Computed values

compound, symmetry, system, theory, remark, result, experiment
CaCd3Zn2N2As2, "Pm, monoclinic", -, r²SCAN, -, mean distance from Ca to its 2 nearest neighbours 2.398 Å; mean distance from Cd to its 2 nearest neighbours 2.433 Å, -
TiNb, I4/mmm, "neutral Nb-on-Ti antisite (next to 6 Nb and 8 Ti), 32-atom cell, Ti-rich", PBEsol, -, formation energy -0.15 eV, -
Ni2In3 intermetallic, "P-3m1, trigonal", "Ir_Ni center, 1 in 12", r²SCAN, -, density of states within about 0.4 eV of the Fermi level 0.338 states/eV per atom, -
magnesium cadmium selenide Mg3CdSe4, "P-43m, cubic", -, WC, -, hole mass (harmonic mean over directions) 0.409 m_e, -
AgCu4Zn5, P4/mmm, "(101) surface, 11.2 Å film", PBEsol, -, work function 4.48 eV, -
Ti2CrRh, P4/mmm, -, LDA, -, elastic constant C13 136.9 GPa; elastic constant C33 366.6 GPa; elastic constant C44 69.89 GPa; Poisson's ratio (Hill average) 0.331; longitudinal speed of sound in a polycrystal 6.428 km/s; transverse speed of sound in a polycrystal 3.234 km/s, -
rubidium copper tantalum sulfide Rb2CuTaS4, "Fddd, orthorhombic", "(1 0 0) slab, 4.1 Å film", r²SCAN, -, mean distance to the nearest neighbour 2.503 Å; distance between the film's outermost nuclei 3.839 Å; shortest distance between two atoms 2.112 Å, -
PtNi5Ga2, I4/mmm, "neutral Ni vacancy (next to 4 Ga, 6 Ni and 2 Pt), 32-atom cell, from the pure elements", r2SCAN+rVV10, doubtful: it includes the strain energy of another functional's geometry, formation energy 1.51 eV, -
Mg3Y3AuCu2 intermetallic, "P-62m, hexagonal", -, r²SCAN, -, volume 21.8 Å³ per atom, -
indium gallium aluminum antimonide In2GaAl3Sb6, "P1, triclinic", -, evGW0@PBEsol, -, computed widest gap near the Fermi level 1.026 eV; computed gap between filled and empty levels 1.026 eV, -
indium aluminum antimonide In2AlSb3, "Imm2, orthorhombic", "(0 1 0) slab, 20.3 Å film", PET-MAD-S 1.6 (machine-learned potential), -, surface energy 0.46 J/m², -
wurtzite-stannite CZGS, -, "Pt_Cu center, 1 in 8", PBEsol, -, computed widest gap near the Fermi level 0.349 eV; computed gap between filled and empty levels 0.000 eV, "undoped Cu2ZnGeS4 (orthorhombic, Pmn21): band gap = 2.1 eV"
RuW3Ni2Cu2Al8, "Fmmm, orthorhombic", -, r²SCAN, doubtful: the cell and its end members may not have kept one structure, energy of mixing from Ru2NiCuAl4 and W2NiCuAl4 in the Pmmm structure 56.91 meV/atom, -
Nb2SSeTe2, P3m1, "neutral Se vacancy, 24-atom cell", r2SCAN+rVV10, "doubtful: the cells may differ in a second way, such as a distortion that only some of them made, so their differences needn't come from the stated change", density of states within about 0.4 eV of the Fermi level 0.502 states/eV per atom, -
Fe6CoNi3 intermetallic, "P4mm, tetragonal", -, EAM (force field), -, shear modulus (Hill average) 45.09 GPa; Young's modulus (Hill average) 121.6 GPa; elastic constant C11 240.8 GPa; elastic constant C12 36.32 GPa; elastic constant C13 123.5 GPa; elastic constant C33 152.3 GPa, -
NbS, P-3m1, "O substituting for S, 1 in 18", HSE06, -, density of states within about 0.4 eV of the Fermi level 0.485 states/eV per atom, -
magnesium zinc gallium oxide MgZnGa4O8, "C2/m, monoclinic", "V_O⁰ center (next to 3 Ga and 1 Mg), 28-atom cell, from the pure elements", SevenNet-0 (machine-learned potential), -, formation energy 5.49 eV, -
tantalum niobium molybdenum sulfide Ta2NbMo2S10, "P1, triclinic", "Sb_S center (site 5 of 10), 1 in 20", r2SCAN+D3(BJ), -, substitution energy 2.61 eV, -
Zr4InC2S, P-6m2, "neutral S-on-C antisite, 32-atom cell", PBEsol, -, density of states within about 0.4 eV of the Fermi level 0.279 states/eV per atom, -
Ca3Pd4Sn2 intermetallic, "C2/m, monoclinic", "(0 1 0) slab, 6.8 Å film", HSE06, doubtful: it includes the strain energy of another functional's geometry, surface energy 0.99 J/m², -
D019 Ti3Sn, P63/mmc, "Ga substituting for Sn, 1 in 6", PBEsol, -, substitution energy 0.09 eV, -
CaPd2Ga3 intermetallic, "P6/mmm, hexagonal", "Al_Ga center, 1 in 18", HSE06, doubtful: it includes the strain energy of another functional's geometry, substitution energy -0.21 eV, -
gallium aluminum nitride Ga2AlN3, "Pm, monoclinic", "V_Ga⁰ center (site 4 of 4), 48-atom cell", HISS, -, computed widest gap near the Fermi level 1.459 eV; computed gap between filled and empty levels 1.043 eV; net spin moment of the cell 3 μB; largest spin moment on one atom 0.646 μB, "Ga2AlN3 (alloy, P63mc): band gap = 4.09 eV (film, photoluminescence peak)"
yttrium cobalt telluride Y7Co2Te2, "Imm2, orthorhombic", -, r²SCAN, -, density of states within about 0.4 eV of the Fermi level 0.853 states/eV per atom, -
Nb2Au intermetallic, "P4/nmm, tetragonal", "(1 0 0) slab, 10.1 Å film", HSE06, -, work function 3.69 eV, -
rubidium silver telluride RbAg3Te2, "C2/m, monoclinic", "(1 1 0) slab, 8.7 Å film", TM, -, ionization energy 3.81 eV, -
YSc4 intermetallic, "I4/m, tetragonal", -, LDA, -, density of states within about 0.2 eV of the Fermi level 1.910 states/eV per atom; shear modulus (Hill average) 26.20 GPa; Young's modulus (Hill average) 68.12 GPa; elastic constant C11 84.64 GPa; elastic constant C12 37.91 GPa; elastic constant C13 47.73 GPa, -
potassium copper nickel fluoride K2CuNiF6, "I4/mmm, tetragonal", "Ca_K center, 1 in 6", vdW-DF, doubtful: it includes the strain energy of another functional's geometry, substitution energy -2.98 eV, -
15R-ZnS, R3m, "Ag substituting for Zn (site 4 of 5), 1 in 15", PBEsol, -, substitution energy 2.31 eV, -
FeBi2, I4/mcm, "(101) surface, 6.5 Å film", HSE12, -, computed band gap 0.00 eV, -
3R-tungsten disulphide, "R3m, rhombohedral", "2D form, 2 layers", TASK, -, ionization energy 5.41 eV, "WS2 (R3m): ionisation energy = 5.74 eV (film, 1 layer)"
YZn2Al2, I4/mmm, "neutral Al vacancy, 25-atom cell, from the pure elements", r²SCAN, -, formation energy 1.81 eV, -